We ran r2SCAN on Ba3W2N6 (I4/mmm) and found that its computed band gap is 0.0 eV. We ran rev-vdW-DF2 on TeAsBr (C2/m, #12) and found that its bulk modulus is 25 GPa. When Ca2Zn4AlSi3 (C222, #21) is calculated with HSEsol (remark: doubtful), the density of states within about 0.2 eV of the Fermi level is 0.173 states/eV per atom. When C14H10B2Cl4O4 (P-1, #2) is calculated with DD-RSH-CAM+SOC, the computed band gap is 5.3 eV. We ran PBEsol on Hf5Mn4Cu (P4/mmm, #123) and found that its net magnetic moment is 0.2 μB per atom. When Al6NP4As (P3m1, #156) (pressurized to 2 GPa) is calculated with GFN1-xTB (tight binding), the volume is 19 Å³ per atom. When Cr8Pt (I4/mmm) is calculated with SevenNet-l3i5 (machine-learned potential), the formation energy is 0.0 eV per atom. When Li2CdSiS4 (I-42m, #121) is calculated with LC-ωPBE, the computed smallest direct gap is 9.209 eV. Measurements on Li2CdSiS4 (orthorhombic, Pmn21) find a band gap of 3.76 eV. When Ag3NbS2Se2 (Cmm2, #35) is calculated with HSE06, the computed band gap is 2.4 eV. When HgClI (P2_1/m, #11) is calculated with r²SCAN+rVV10, the computed smallest direct gap is 2.428 eV. We ran r²SCAN+rVV10 on LaMnAl6 (P4/mmm, #123) (spin polarisation off) and found that its density of states within about 0.4 eV of the Fermi level is 0.746 states/eV per atom. We ran HSE06+D3 on CF5NS2 (P-1, #2) and found that its volume is 16 Å³ per atom. In experiments on it, the volume is 15.72 Å³/atom (diffraction).